First-principles data

## ZnTe (F-43m), +0.5% biaxial strain in the (111) plane
PBEsol results
GH: 24.10 GPa
VRH Young's modulus: 62.29 GPa
strain energy: 0.098 meV/atom
VRH Poisson's ratio: 0.292
aggregate compressional wave velocity VP: 3.795 km s⁻¹
lab value: unstrained ZnTe (F-43m): shear modulus = 23.5 GPa, Young's modulus = 60 GPa (polycrystal, 298 K), Poisson's ratio = 0.3, longitudinal speed of sound = 3.8 km/s (298 K)

## MgCdTe₂ (P-4m2)
PBEsol results
mean atomic volume: 33.8 Å3/atom

## w-boron nitride (P6₃mc), at p = 7.5 GPa
PBE results
electron effective mass m*: 0.41 mₑ

## Li₈Se₃O (Pm-3m)
r2SCAN results
electron effective mass m*: 0.43 mₑ

## hcp zinc, at p = 4 GPa
LDA results
average DOS within approximately ±0.2 eV of the Fermi level: 0.188 states/eV per atom
average vF: 14.61 10⁵ m/s

## MgB₂C₂ (P-3m1)
HSE06 results
calculated direct band gap: 3.982 eV

## NaLi2As (Fm-3m)
LDA results
elastic tensor component C44: 36.39 GPa
VRH Poisson's ratio: 0.198
aggregate compressional wave velocity VP: 5.168 km s⁻¹
aggregate shear-wave velocity VS: 3.171 km s⁻¹
Debye temperature from elastic constants: 417.7 K

## cubic BAs (F-43m), -1.5% biaxial strain in the (001) plane
GFN1-xTB (tight binding) results
mean atomic volume: 12.8 Å3/atom
lab value: unstrained BAs (F-43m): volume = 13.63 Å³/atom (diffraction)

## cooperite (platinum(II) sulfide)
PET-OMAD-S (machine-learned potential) results
mean atomic volume: 18.3 Å3/atom
lab value: volume = 18.36 Å³/atom (diffraction)

## NiAl₅ (P4/mmm)
PBEsol results
lowest zone-centre optic mode frequency (negative when imaginary): 75.90 cm⁻¹

## α-tin, at p = 1 GPa
r2SCAN results
average DOS within approximately ±0.2 eV of the Fermi level: 0.024 states/eV per atom

## Al3P2As (I-4m2)
PBEsol results
heat of formation: -0.52 eV/atom

## MoSiC2 (R3m)
PET-MAD-S 1.6 (machine-learned potential) results
heat of formation: 0.19 eV/atom

## ZrTi₃N₄ (Pm-3m)
PBE results
heat of formation: -1.66 eV/atom

## Ga₂AlP₃ (I-4m2)
GFN1-xTB (tight binding) results
remark: without LO-TO splitting
highest phonon wavenumber at q = 0 (without LO–TO splitting): 385 cm⁻¹

## 2H delafossite silver aluminate, at p = 4 GPa
PBEsol results
unit cell dimension a: 2.857 Å
lattice constant c: 12.12 Å
calculated density: 6.469 g/cm^3
mean nearest-neighbor separation: 1.948 Å
min. O–1NN distance: 1.907 Å
longest O bond length in the first coordination shell: 2.073 Å
lab value: AgAlO2 (P63/mmc) at ambient pressure: a = 2.896, c = 12.219 Å (structure determination)

## SrHgO₂ (R-3m), +1.5% (0001) biaxial strain
MACE-MPA-0 (machine-learned potential) results
mean atomic volume: 21.7 Å3/atom
lab value: unstrained SrHgO2 (P3221): volume = 20.14 Å³/atom (diffraction)

## PdAuCu6 (Fm-3m)
PET-OMAD-S (machine-learned potential) results
mean atomic volume: 12.5 Å3/atom

## AlB2-type HfB2 (P6/mmm), -2.4% uniaxial strain along [0001], other dimensions held
PBEsol results
bulk resistivity at room temperature: 4.4 μΩ cm
lab value: unstrained HfB2 (hexagonal, P6/mmm): resistivity = 9 μΩ cm

## β-lithium aluminide
PBEsol results
mean atomic volume: 15.8 Å3/atom

## Ag₂O (silver(I) oxide) (P-3m1), lattice fixed to that of Ti₂O
LDA results
average DOS within approximately ±0.2 eV of the Fermi level: 0.500 states/eV per atom
average vF: 4.906 10⁵ m/s

## face-centered cubic palladium, under uniaxial strain of +2.4% in the [001] direction
PBEsol results
calculated density: 12.10 g/cm^3
mean nearest-neighbor separation: 2.713 Å
min. Pd–1NN distance: 2.713 Å
longest Pd bond length in the first coordination shell: 2.760 Å
average lateral strain: -0.954 %
lab value: unstrained Pd (Fm-3m): density = 12 g/cm³ (near STP)

## cubic zinc selenide, +1% (110) biaxial strain
HSE03 results
calculated direct band gap: 2.192 eV
lab value: unstrained ZnSe (F-43m): band gap = 2.7 eV (bulk)

## CuPt-ordered InGaP₂
PET-OMAD-S (machine-learned potential) results
GH: 33.94 GPa
VRH Young's modulus: 87.67 GPa
elastic tensor component C11: 119.9 GPa
elastic tensor component C12: 46.47 GPa
elastic tensor component C13: 40.24 GPa
elastic tensor component C33: 137.5 GPa